First-principles data

ZnHgSeTe (R3m); DFT (PBEsol); incompressibility: 48 GPa
Cr2FeO4 (Fd-3m), +2% biaxial strain in the (001) plane; AM05; net spin moment: 0.29 μB/atom; vs observed: unstrained Cr2FeO4 (spinel, Fd-3m): saturation moment per atom 0.12 μB (4.2 K, at 10 kOe)
Al2BiLaO6 (I-42m), +0.75% biaxial strain in the (001) plane; CHGNet 0.3.0 (machine-learned potential); atomic volume: 11.2 Å^3/atom
Sn4S5Se3 (P3m1), +1% biaxial strain in the (0001) plane; HSE03; calculated lowest direct bandgap: 1.239 eV; vs observed: unstrained SnS1.25Se0.75 (alloy, P-3m1): optical gap 1.71 eV (300 K, piezoreflectance)
Ba3PbNb2O9 (P63/mmc), +1% biaxial strain in the (0001) plane; DFT (PBEsol); unit cell dimension a: 6.025 Å; c-axis lattice parameter: 15.97 Å; density: 6.278 g cm⁻³; mean nearest-neighbour distance: 2.156 Å; shortest O–neighbor distance in the first coordination shell: 1.879 Å; maximum distance from O to its first-shell neighbors: 2.154 Å
monoclinic NbAlO4 (C2/m), -2.4% uniaxial strain along [100]; revPBE; atomic volume: 12.1 Å^3/atom
InGa2AlSe6 (R3); RPBE (remark: doubtful: it includes the strain energy of another functional's geometry); formation energy from the elements: -0.44 eV atom⁻¹
GeSi5 (P3m1), on the lattice of SnSi5; PET-OMat-S (machine-learned potential); incompressibility: 57 GPa